Computed values

GaAl$_{3}$As$_{4}$ in R3m, No. 160, (0001)-plane biaxial strain: -1%
functional: HSEsol
theoretical bandgap: 1.90 eV
experimental value: unstrained Ga0.25Al0.75As (alloy, F-43m): band gap 2.0 eV (300 K, indirect, Schottky barrier photoresponse)

Mg$_{2}$SiS$_{4}$ in P$\bar{3}$m1, No. 164
functional: DFT-PBEsol
average electron effective mass: 0.32 mₑ

Y5ZrZn6 in Immm
functional: DFT-PBEsol
E$_{f}$: -0.32 eV per atom

Mo$_{15}$Co in Pm$\bar{3}$m, No. 221, +1.5% uniaxial strain parallel to [111]
functional: DFT-PBEsol
a-axis lattice constant: 6.237 angstrom
calculated density: 10.26 g cm⁻³
average nearest-neighbor distance: 2.688 angstrom
minimum first-shell coordination distance d$_{min}$ of Co: 2.690 angstrom
longest Co bond length in the first coordination shell: 2.737 angstrom
mean transverse strain ε$_{trans}$: -0.478 %

YNb2Al4 in I4/mmm
functional: HSEsol
elastic tensor component C$_{33}$: 250.3 GPa
elastic tensor component C$_{44}$: 89.14 GPa
isotropic Poisson ratio (VRH): 0.211
longitudinal wave speed c$_{L}$ in a polycrystal: 7.033 km/s
polycrystalline transverse sound velocity: 4.254 km/s
Debye characteristic temperature from elastic data: 532.8 K

NaFeF$_{3}$ in Cmcm, No. 63, +1% uniaxial strain parallel to [010]
functional: DFT-PBEsol
near-Fermi-level density of states (DOS, window half-width ≈ 0.2 eV): 0.632 states/eV per atom
DOS spin polarization near E$_{F}$: -100 %
maximum spin magnetic moment on a single atom: 3.646 Bohr magnetons
energy relative to the unstrained structure: 0.099 meV/atom
axial stress under uniaxial loading (tensile positive): 0.634 GPa
experimental value: unstrained NaFeF3 (Pnma): ordered moment 4.246 μB (for Fe, 2 K, neutron powder diffraction)

InAlP2 in P-4m2
functional: DFT (LDA)
m$_{h}$* (harmonic average over directions): 0.229 mₑ

Sr$_{3}$PbO$_{4}$ in Pm$\bar{3}$m, No. 221
functional: DFT-HSE06
E$_{f}$: -2.30 eV per atom

RbBrF in I4/mmm, on the lattice of RbClF
functional: DFT-r2SCAN
m$_{h}$* (harmonic average over directions): 2.034 mₑ

SnV$_{2}$S$_{6}$ in C2/m, No. 12, ferromagnetic configuration
functional: DFT (LDA)
magnetic moment: 0.13 μB/atom

Mn$_{3}$FeGe$_{2}$F$_{12}$ in C2, No. 5, lattice parameters set to Mn$_{3}$FeSn$_{2}$F$_{12}$ values
functional: DFT-HSE06
theoretical bandgap: 3.97 eV

OsPd8 in I4/mmm
functional: DFT (LDA)
remark: doubtful
mean atomic volume: 14.1 Å^3/atom

CuInSe$_{2}$ in C2/m, No. 12
functional: DFT-HSE06
theoretical bandgap: 0.00 eV
experimental value: CuInSe2 (chalcopyrite, I-42d): band gap 1.02 eV (approximate)

4H-NbSe$_{2}$ in P$\bar{6}$m2, No. 187
functional: r²SCAN+D3(BJ)
E$_{f}$: -0.99 eV per atom

Li$_{5}$PTe in P4/mmm, No. 123
functional: MS2
average electron effective mass: 0.42 mₑ

SrAg$_{2}$Te$_{2}$ in P$\bar{3}$m1, No. 164
functional: DFT-PBEsol
m$_{h}$* (harmonic average over directions): 0.183 mₑ

YMnCuP$_{2}$ in I$\bar{4}$m2, No. 119
functional: DFT (LDA)
remark: not the ground state
magnetic moment: 0.32 μB/atom

B2 RhFe in Pm$\bar{3}$m, No. 221
functional: DFT-PBEsol
magnetic moment: 2.10 μB/atom
experimental value: saturation moment per atom 1.85 μB (CsCl-type, polycrystal, 52.0 at.% Rh; high-temperature ferromagnetic phase, extrapolated to 0 K, magnetization)

Ca$_{3}$HfTiO$_{7}$ in I4mm, No. 107
functional: DFT-PBEsol
average electron effective mass: 0.65 mₑ

AuAl in P2$_{1}$/m, No. 11, [001] axis strained by +1.5%, remaining dimensions unchanged
functional: PET-OMAD-S (machine-learned potential)
remark: doubtful: it relaxed to a cell whose proportions differ from the given one's by over 8%
energy relative to the unstrained structure: 1.767 meV/atom
axial stress under uniaxial loading (tensile positive): 2.176 GPa

LaPd$_{4}$Zn in F$\bar{4}$3m, No. 216
functional: DFT-r2SCAN
mean atomic volume: 18.2 Å^3/atom

BaMg$_{2}$Ag$_{4}$ in I4/mmm, No. 139
functional: SevenNet-0 (machine-learned potential)
G$_{H}$: 14.26 GPa
modulus of elasticity (Hill average): 38.83 GPa
elastic tensor component C$_{11}$: 71.94 GPa
elastic tensor component C$_{12}$: 43.43 GPa
elastic tensor component C$_{13}$: 26.08 GPa
elastic tensor component C$_{33}$: 83.94 GPa

orthorhombic I in Cmce
functional: evGW0@r²SCAN
theoretical minimum direct energy gap: 2.816 eV
experimental value: band gap 1.3 eV

Co$_{3}$AgNi$_{4}$ in P4/mmm, No. 123
functional: MACE-MPA-0 (machine-learned potential)
G$_{H}$: 90.12 GPa
modulus of elasticity (Hill average): 232.5 GPa
elastic tensor component C$_{11}$: 342.1 GPa
elastic tensor component C$_{12}$: 75.22 GPa
elastic tensor component C$_{13}$: 140.5 GPa
elastic tensor component C$_{33}$: 264.5 GPa